Calculated properties

DFT (r2SCAN) predicts that KFeZnAs2 [No. 119] has a computed bandgap energy of 0.20 eV.
r2SCAN+U predicts that Cs2CrCl6 [No. 225] (remark: the magnetic order is undecided) has a largest site-resolved magnetic moment of 2.06 μB, a μ0M of 0.09 T and an energy change from FM to the most stable non-FM ordering of 1 meV per magnetic atom.
r2SCAN, of the electrons alone predicts that KScSe2 [No. 166] has an optical birefringence of 0.443 and a refractive index n of 2.412.
DFT (r2SCAN) gives LiBiSe2 [No. 156] a cell volume per atom of 26.6 Å³ per atom.
DFT (PBEsol) gives Th2ZnSi3 [No. 187] a ξ_clean of 4043 nm, a λ × mean-squared phonon energy of 228 meV², a clean-limit London penetration depth of 50 nm and an Allen–Dynes logarithmic average frequency of 18.2 meV.
DFT (PBE) gives TaPt2Cu [No. 139] a ρ_calc of 17.44 g/cc, a ΔE vs. competing phases of -9 meV atom⁻¹, an atomization energy per atom of 6.25 eV/atom and a total DOS at the Fermi energy of 0.38 per eV per atom.
r2SCAN+rVV10 predicts that Li2F [R-3m] has a formation energy per atom of -2.01 eV/atom.
DFT (r2SCAN) predicts that CaCo2B2 [No. 70] has a width of the spectral range with hyperbolic behavior of 0.00 eV, a C* value in CIELAB colour space of 10, a perceptual lightness L* of 77, a red–green coordinate a* of -1, a CIELAB b* of 10 and a smallest principal plasma frequency ħω_p of 1.64 eV.
PBEsol, at 300 K with vibrations predicts that IrGa2 [No. 63] has a PBEsol volume at 300 K including vibrational effects of 15.33 Å³ per atom. Measurements on IrGa2 (Cmcm) find a volume of 15.32 Å³/atom (diffraction).
r2SCAN+rVV10 gives Ga5Sn2As7I2 [Imm2] a ρ_calc of 5.30 g/cc, a ΔE vs. competing phases of 45 meV atom⁻¹ and an atomization energy per atom of 3.24 eV/atom.
DFT (r2SCAN) predicts that H-phase Ti2AlN has an imaginary part of the interband dielectric function averaged over 800–2500 nm of 25.3, a spectrally averaged (700–1350 nm) volume-normalised absorption of a small nanosphere in water of 6.0 μm² per μm³ and a spectrally averaged (400–700 nm) volume-normalised absorption of a small nanosphere in water of 13.2 μm² per μm³.
hybrid DFT (HSE06) gives 1T-Sc2CCl2 [P-3m1] a computed bandgap energy of 1.63 eV.
DFT (r2SCAN) predicts that norsethite BaMg(CO3)2 [No. 166] has a ρ_calc of 3.86 g/cc and an atomization energy per atom of 5.93 eV/atom. Experiment gives BaMg(CO3)2 (norsethite, R32) a density of 3.837 g/cm³.
Boltzmann equation in r2SCAN gives NaMg4(AsO4)3 [No. 122] (temperature: 300) an average lattice thermal conductivity at 300 K (r2SCAN) of 5.89 W/(m·K), a minimum over directions of the lattice thermal conductivity κl at 300 K from r2SCAN Boltzmann transport of 4.57 W/(m·K), a max-to-min anisotropy ratio of the phonon thermal conductivity at 300 K from r²SCAN BTE calculations of 1.43, an average phonon linewidth-to-frequency ratio at 300 K from the Boltzmann transport equation with r2SCAN of 1.5 % and a wave-like tunneling fraction of the lattice thermal conductivity at 300 K from the Boltzmann transport equation with r2SCAN of 12 %.
DFT (r2SCAN) predicts that spodumene (LiAlSi2O6) has a ρ_calc of 3.17 g/cc, a ΔE vs. competing phases of 7 meV atom⁻¹ and an atomization energy per atom of 6.18 eV/atom. As measured, it has a density of 3.18 g/cm³ (spodumene, single crystal).
r2SCAN+rVV10 gives CsHgIBr2 [No. 25] a ΔE vs. competing phases of -3 meV atom⁻¹.
DFT (r2SCAN) predicts that Na2ZnSnS4 [No. 82] has a largest squared coupling factor of the longitudinal thickness mode of 4.9 %, a maximum longitudinal piezoelectric stress coefficient of 0.45 C/m², a maximum effective transverse piezoelectric coefficient e31,f of 0.86 C/m², a highest thin-film figure of merit for energy harvesting (e31,f²/ε) of 9.2 GPa, a hydrostatic piezoelectric coefficient dh of 0.0 pC/N and a highest piezoelectric coupling k² for thickness-shear vibration of 21.5 %.
r2SCAN, for the best-conducting or the mean polarisation gives Ba2TiNbO6 [Fm-3m] an Epl of the lowest plasmon mode (best-conducting or average polarization) of 1.55 eV.
DFT (r2SCAN) gives NiAl3Ge [No. 166] a cell volume per atom of 17.0 Å³ per atom.
DFT (r2SCAN) predicts that Al3B4N [P3m1] has a formation energy per atom of -0.32 eV/atom.
r2SCAN+rVV10 with independent particles and HSE06's gap, at long wavelengths predicts that K2P2S6 [No. 71] has an independent-particle birefringence Δn in the long-wavelength limit of 0.208 and a static refractive index in the independent-particle approximation of 2.11.
r2SCAN+rVV10 gives Sr3PbSe [Pm-3m] a formation energy per atom of -1.12 eV/atom.
at 0 K, r2SCAN gives KBe2(BO3)F2 [No. 155] a maximum clamped Pockels coefficient r^S of 0.53 pm/V, a maximum clamped n³r/ε (ε along the applied field) of 0.34 pm/V and a constant-strain EO figure of merit n³r in the most favorable direction of 1.7 pm/V.
hybrid DFT (HSE06) gives Al(IO3)2F [No. 100] a computed smallest direct band-gap energy Eg,dir of 4.72 eV.